Computed values

compound & space group & case & method & remark & result & experiment \\
\hline
Cu2Ta2Se5 & No. 3 & - & r2SCAN+rVV10 & - & theoretical density 7.49 g cm⁻³; formation energy ΔE_cp relative to the most competing phases 36 meV per atom; crystal binding energy relative to isolated atoms 4.96 eV/atom; density of states at the Fermi energy 0.21 per eV per atom & - \\
Cu2Be & No. 225 & along: 1 0 0 & r2SCAN & - & [100] ideal tensile strength 24.5 GPa; tensile strain at maximum stress 28 % & - \\
NbWFe4 (10-13) surface & No. 186 & - & PBEsol & - & surface energy γ 3.39 J m⁻² & - \\
Sr3MoTe5 & Pma2 & - & r2SCAN & - & theoretical density 5.31 g cm⁻³; formation energy ΔE_cp relative to the most competing phases 62 meV per atom; crystal binding energy relative to isolated atoms 3.88 eV/atom & - \\
Zr3Mn2GaN & No. 227 & - & r2SCAN & - & computed band gap 0.00 eV & - \\
Hf2P3 & No. 194 & spin polarization neglected & r2SCAN+rVV10 & - & computed band gap 0.00 eV & - \\
K14(TeSe2)(PO4)4 & P1 & (1-11) surface & r2SCAN & - & surface energy γ 0.33 J m⁻² & - \\
NiPd2O5 & No. 147 & - & r2SCAN+U+rVV10 & the magnetic order is undecided & site magnetic moment (max.) 1.65 Bohr magnetons; volume magnetization μ_0M 0.09 T; min(E_non-FM) − E_FM -4 meV per magnetic atom & - \\
TlZr3F13 & No. 164 & - & r2SCAN+rVV10 & - & V/N 14.3 Å³/atom & - \\
Co3NiIn6 & Cm & - & r2SCAN & - & heat of formation 0.01 eV/atom & - \\
MoCo3Ni3 & No. 11 & - & r2SCAN & - & V/N 11.2 Å³/atom & - \\
HfFe3Ag2As4 & No. 11 & - & r2SCAN+rVV10 & - & net spin moment 0.15 Bohr magnetons per atom & - \\
Ga5RuO4 & P-42m & - & r2SCAN & - & V/N 13.8 Å³/atom & - \\
CrGe3 & No. 51 & - & r2SCAN & - & theoretical density 5.55 g cm⁻³; formation energy ΔE_cp relative to the most competing phases 129 meV per atom; crystal binding energy relative to isolated atoms 3.66 eV/atom; density of states at the Fermi energy 0.23 per eV per atom & - \\
Co3Rh5 & No. 115 & - & r2SCAN & - & V/N 13.4 Å³/atom & - \\
V5Fe10Ga4Si (110) surface & No. 87 & - & r2SCAN & - & electron work function 4.18 eV & - \\
SrFe2O5 & No. 26 & - & r2SCAN+U & - & theoretical density 4.05 g cm⁻³; density of states at the Fermi energy 0.193 per eV per atom & - \\
Ba3YInSb4 & P-43n & - & r2SCAN & - & theoretical density 5.33 g cm⁻³; formation energy ΔE_cp relative to the most competing phases 99 meV per atom; crystal binding energy relative to isolated atoms 3.62 eV/atom & - \\
Ba2Sb2Te5 & No. 4 & - & HSEsol & - & V/N 35.6 Å³/atom & - \\
Cu2MnHfS4 & No. 166 & - & r2SCAN+rVV10 & - & heat of formation -0.92 eV/atom & - \\
TaSi & Cmcm & - & r2SCAN & - & heat of formation -0.44 eV/atom & - \\
AlV2O4 & No. 19 & - & r2SCAN+U & - & site magnetic moment (max.) 1.96 Bohr magnetons; volume magnetization μ_0M 0.00 T & - \\
Be2V(PO4)2 & No. 14 & - & r2SCAN+U & - & heat of formation -2.69 eV/atom & - \\
CsBa3PbBi & No. 26 & - & r2SCAN+rVV10 & - & bulk elastic modulus 17 GPa & - \\
ScNiAs & No. 216 & - & r2SCAN+rVV10 & - & V/N 16.1 Å³/atom & - \\
Li2MoTe3 & No. 7 & - & r2SCAN & - & V/N 25.6 Å³/atom & - \\
HfZr2C & No. 8 & - & r2SCAN & - & theoretical density 8.41 g cm⁻³; formation energy ΔE_cp relative to the most competing phases 18 meV per atom; crystal binding energy relative to isolated atoms 6.90 eV/atom; density of states at the Fermi energy 0.45 per eV per atom & - \\
Zn3InSi & No. 147 & spin polarization neglected & r2SCAN & - & theoretical density 6.01 g cm⁻³; crystal binding energy relative to isolated atoms 2.25 eV/atom; density of states at the Fermi energy 0.229 per eV per atom & - \\
BaNi2HfO6 & No. 25 & - & r2SCAN+U & - & theoretical density 7.24 g cm⁻³; formation energy ΔE_cp relative to the most competing phases 72 meV per atom & - \\
TiRu3O8 & Immm & (010) surface & r2SCAN & - & surface energy γ 1.00 J m⁻² & - \\
MnS2 & No. 137 & double counting: fixed, bands: r2scan, kelvin: 600 & r2SCAN+DMFT at 600 K with a fixed double counting, paramagnetic & - & band gap of the paramagnetic state from DMFT 0.0 eV; local magnetic moment at long times in dynamical mean-field theory 1.65 Bohr magnetons; instantaneous local moment from dynamical mean-field theory 2.53 Bohr magnetons & MnS2 (Pa-3): band gap = 2.0 eV (approximate value quoted from Zhou et al.) \\
Ta5Ge & No. 11 & - & r2SCAN & - & heat of formation -0.21 eV/atom & - \\